TiW2TaCo8 in P3m1 by GGA-PBEsol => energy of formation -0.16 eV/atom
Au3Cu in Pmmn by PET-OMat-S (machine-learned potential) => volume 16.5 Å³/atom; vs experimental value: Au3Cu (Pm-3m): volume = 15.58 Å³/atom (diffraction)
L10 RhV by HSE06 hybrid DFT => volume 13.2 Å³/atom; vs experimental value: volume = 13.58 Å³/atom (diffraction)
Tl4Ga3InSe8 in No. 156, (0001) in-plane biaxial strain of -0.5% by HSE06+D3(BJ) => calculated smallest direct gap 0.571 eV
AlSnFe in No. 107 by MGGAC => density of states within about 0.2 eV of the Fermi level 0.169 states/eV per atom, mean Fermi velocity 6.466 10⁵ m/s, spin polarisation near the Fermi level 94.64 %, largest spin moment on one atom 1.418 μB
CoRh2As in No. 139 by r2SCAN meta-GGA => volume 13.3 Å³/atom
IrCsF6 in No. 166, under uniaxial strain of +1.5% in the [0001] direction by GGA-PBEsol (remark: doubtful: the average over energy may be far from the value at the Fermi level itself, and can even change the other way) => density of states within about 0.2 eV of the Fermi level 0.970 states/eV per atom
FeB2 in No. 191, keeping the TaB2 lattice by PET-OMat-S (machine-learned potential) => elastic constant C44 11.07 GPa, Poisson's ratio (Hill average) 0.341
AgAuLu in No. 107 by MACE-MPA-0 (machine-learned potential) => energy of formation -0.65 eV/atom
ZrSc2Cd in No. 123, (001) in-plane biaxial strain of +2.25% by GGA-PBEsol => density of states within about 0.2 eV of the Fermi level 1.008 states/eV per atom, mean Fermi velocity 2.410 10⁵ m/s, mean in-plane stress, positive in tension 1.665 GPa
Ni8Cd in I4/mmm by GGA-PBEsol => elastic constant C13 165.7 GPa, elastic constant C33 270.7 GPa, elastic constant C44 119.8 GPa, largest spin moment on one atom 0.549 μB, Poisson's ratio (Hill average) 0.316, longitudinal speed of sound in a polycrystal 5.713 km/s
Al2SSe2 in No. 71 by PET-OMat-S (machine-learned potential) => energy of formation -0.77 eV/atom
In4S2Se3Te in No. 6 by rev-vdW-DF2 => energy of formation -0.47 eV/atom
C4H6O2S2 in No. 2 by SevenNet-0+D3(BJ) (machine-learned potential) (remark: doubtful: it relaxed to a cell whose proportions differ from the given one's by over 8%) => volume 10.6 Å³/atom; vs experimental value: volume = 10.92 Å³/atom (153 K, diffraction)
Sr3AsClBr2 in No. 123, (001) in-plane biaxial strain of -1% by LC-ωPBE => calculated smallest direct gap 7.063 eV
rhombohedral BiBa2SbO6, (0001) in-plane biaxial strain of -1% by GGA-PBEsol => median energy of the optical transitions 6.780 eV, energy relative to the unstrained cell 2.313 meV/atom, mean in-plane stress, positive in tension -2.197 GPa
thortveitite-type In2Ge2O7 in C2/m, +1.5% shear strain between [001] and [010] by r2SCAN+D3(BJ) => energy relative to the unstrained cell 0.587 meV/atom, shear stress 0.955 GPa
Pt2W2TiTa3 in No. 107 by HSE06 hybrid DFT => density of states within about 0.2 eV of the Fermi level 0.584 states/eV per atom
CdSiN2 in P-6m2, on the lattice of ZnSiN2 by DFT-LDA => density of states within about 0.2 eV of the Fermi level 0.341 states/eV per atom, mean Fermi velocity 5.826 10⁵ m/s
TiTeSe in No. 164 by r2SCAN+rVV10 => density 5.637 g/cm³, mean distance to the nearest neighbour 2.641 Å, lattice constant a 3.662 Å, lattice constant c 25.81 Å, mean distance from the Ti site to its 6 nearest neighbours 2.663 Å; vs experimental value: TiTeSe (CdI2 type, P-3m1): density = 5.79 g/cm³ (X-ray diffraction)
Rb2O in No. 225, keeping the K2O lattice by SevenNet-0 (machine-learned potential) => bulk modulus 51 GPa
GaCrSe3 in No. 11, spins antiparallel between neighbouring (010) planes by TM (remark: doubtful: it includes the strain energy of another functional's geometry) => energy relative to the ferromagnetic start -10.53 meV per Cr atom
Co3Rh2 in No. 139 by WC => net moment 1.10 μB/atom
TaCuF6 in No. 132 by r2SCAN meta-GGA => bulk modulus 54 GPa
Mg2Pb2SSe3 in No. 99, +3% (110) biaxial strain, out-of-plane dimension fixed by M06-SX => calculated band gap 1.67 eV
M'-TaLuO4, (010) in-plane biaxial strain of +1.5% by RS-DDH => calculated smallest direct gap 6.327 eV, median energy of the optical transitions 10.93 eV
MgHfBi in P4/nmm by GGA-PBEsol => lowest optical phonon at the zone centre (negative if imaginary) 65.51 cm⁻¹
Ga2In4N3As3 in No. 115 by WC => calculated band gap 0.00 eV
Sn2Os3Nb2 in No. 160, ε = -3% along [0001], all other strain components zero by PET-OMat-S+D3(BJ) (machine-learned potential) => energy relative to the unstrained cell 17.41 meV/atom, uniaxial stress, positive in tension -11.12 GPa
PdPt2Ca3Sr in No. 166, ordered, space group R-3m, 25% unlike pairs by r2SCAN meta-GGA => volume 25.0 Å³/atom
CdGdAsO in No. 129, (001) in-plane biaxial strain of -1.6% by GGA-PBEsol => net moment 1.75 μB/atom
HgZnAg2Pd4 in No. 123 by PET-MAD-S 1.6 (machine-learned potential) => volume 16.0 Å³/atom